PET-OMat-S (machine-learned potential) gives W at the Cd position in chalcopyrite CdSiAs2 (substitution level 1/8) a substitution energy of 3.37 eV.
PET-MAD-S 1.6 (machine-learned potential) predicts that Zn2RhIr2Y3Mg [Amm2, no. 38] has a ΔHf of -0.76 eV per atom.
r²SCAN gives Ni2RuW [P4/mmm, no. 123] a lattice constant a of 3.633 Å, a c-axis lattice parameter of 3.783 Å, a density of 13.38 g/cm3, a mean distance to the closest neighbouring atom of 2.569 Å and an average distance from Ni to its 12 nearest neighbors of 2.605 Å.
HSE gives the (100) surface of TiW2NbO8 [Cmm2] (10.1 Å film) a calculated energy gap of 0.00 eV.
HSE predicts that Ga2CoIr2FeHf2 [P-4m2, no. 115] has a DOS near EF (about ±0.4 eV) of 0.119 states/eV per atom, a spin polarization ratio near the Fermi energy of 85.80 % and a maximum site-projected spin moment of 1.594 μ_B.
HSE gives Sn at the P position in Ca3Sr3As4P2 [P-62m, no. 189] (substitution level 1/6) (remark: doubtful) a total spin moment per cell of 1 μ_B.
r²SCAN predicts that the Cd5SSe4 (100) surface [I-4m2, no. 119] (slab thickness = 8.5 Å) has an electron affinity (EA) of 4.20 eV.
r²SCAN gives Zn3Y2Ge [Fmmm, no. 69] a lattice constant a of 7.394 Å, a unit cell dimension b of 8.638 Å and a c-axis lattice parameter of 14.94 Å.
HSE12 predicts that the CuAg5 (010) surface [Amm2, no. 38] (slab thickness = 7.0 Å) has a DOS near EF (about ±0.2 eV) of 0.257 states/eV per atom.
BEEF-vdW predicts that the (0001) surface of Ta5W2 [R-3m] (6.5 Å film) (remark: doubtful: it includes the strain energy of another functional's geometry) has a specific surface energy of 3.45 J/m^2.
r²SCAN gives a neutral Ca vacancy in CaMgSc2Zn4 [R-3m] (32-atom cell, from the pure elements) an E_form of 1.21 eV.
LDA predicts that Ta2Ti2Mo5 [Fmm2] has a DOS near EF (about ±0.4 eV) of 0.961 states/eV per atom.
GGA-PBEsol gives CoPt2Ni [I4/mmm] an isotropic aggregate VP of 5.010 km/s, a transverse elastic wave velocity in the polycrystal of 2.683 km/s and a ΘD (elastic) of 380.3 K.
LDA gives trigonal InNa3Cl6 [P-31c, no. 163] (remark: doubtful: it includes the strain energy of another functional's geometry) a ΔHf of -1.70 eV per atom.
r2SCAN+SOC predicts that perovskite TiGdO3 (remark: doubtful: the cells may be in different spin or electronic states, so their differences needn't come from the stated change) has a magnetic moment of 1.59 μ_B/atom. In the lab, it shows a saturation moment per atom of 1.2 μB (single crystal, magnetometry).
GGA-PBEsol gives Ag5MgCa4 [P4/mmm, no. 123] a DOS near EF (about ±0.4 eV) of 0.554 states/eV per atom.
GGA-PBEsol gives Al2NP [Cm] a lowest zone-center optical phonon frequency (negative if imaginary) of 116.0 cm^-1.
HSE12s gives the (100) surface of FeCo3Ni2 [C2/m] (10.4 Å film) (remark: doubtful: the run may have ended in a false, metastable or unconverged electronic or spin state) a workfunction of 3.68 eV.
HSE03 predicts that the SnTi2N (11-20) surface [P63/mmc, no. 194] (slab thickness = 7.8 Å) has a workfunction of 3.63 eV.
HSE predicts that CdMg3S4 [P-43m, no. 215] has a ΘD (elastic) of 316.9 K.
HSE predicts that the AuCa2O2Br (11-20) surface [R-3m, no. 166] (slab thickness = 5.7 Å) has a calculated energy gap of 3.30 eV.
r2SCAN+SOC predicts that the Ga2InN2As (100) surface [Imm2, no. 44] (slab thickness = 6.9 Å) (remark: doubtful) has a workfunction of 4.47 eV.
GGA-PBEsol gives the neutral P vacancy (site 3 of 4) in Al4P3As [Amm2, no. 38] (32-atom cell, μi = μi(pure element)) an E_form of 4.09 eV.
r²SCAN gives Si at the Ge position in CuZrGeAs [P4/nmm, no. 129] (12.5% Si-doped) a lattice constant a of 3.707 Å, a c-axis lattice parameter of 9.656 Å, an average distance from the dopant site to its 8 nearest neighbors of 2.720 Å and a change in cell volume per atom of -0.383 %.
r²SCAN gives the RhCaSb2 (100) surface [P4/nmm, no. 129] (slab thickness = 10.8 Å) a workfunction of 4.13 eV.
optB86b-vdW gives Sb at the Ge position in Al3CuMg3Ge2 [P31m, no. 157] (substitution level 1/6) a DOS near EF (about ±0.4 eV) of 0.281 states/eV per atom.
r²SCAN predicts that the AlNi2Ti2 (101) surface [P4/mbm, no. 127] (slab thickness = 9.6 Å) has a DOS near EF (about ±0.2 eV) of 0.721 states/eV per atom.
LDA predicts that the Cr5V4 (110) surface [I4/mmm, no. 139] (slab thickness = 12.2 Å) (remark: doubtful: it includes the strain energy of another functional's geometry) has a specific surface energy of 3.29 J/m^2.
r²SCAN gives BiAlO4 [Cmmm, no. 65] a lattice constant a of 6.471 Å, a unit cell dimension b of 6.556 Å, a c-axis lattice parameter of 3.164 Å, a density of 7.421 g/cm3, a mean distance to the closest neighbouring atom of 1.943 Å and an average distance from Al to its 6 nearest neighbors of 1.938 Å.
r²SCAN predicts that Ga at the Al position (next to 6 Al, 2 Ir and 5 Pd) in Al4Pd3Ir [R3, no. 146] (substitution level 1/16) has a DOS near EF (about ±0.4 eV) of 0.368 states/eV per atom.
PBEsol+SOC predicts that FeRb2Se2O6 [R-3m, no. 166] has a maximum site-projected spin moment of 3.575 μ_B and a maximum absolute m_orb over all atomic sites of 0.142 μ_B.
r²SCAN predicts that Fe at the Ni position (site 2 of 3) in Ni7W [P-6m2, no. 187] (substitution level 1/21) has a DOS near EF (about ±0.4 eV) of 1.068 states/eV per atom, a spin polarization ratio near the Fermi energy of -23.56 %, a total spin moment per cell of 4.806 μ_B and a maximum site-projected spin moment of 2.646 μ_B.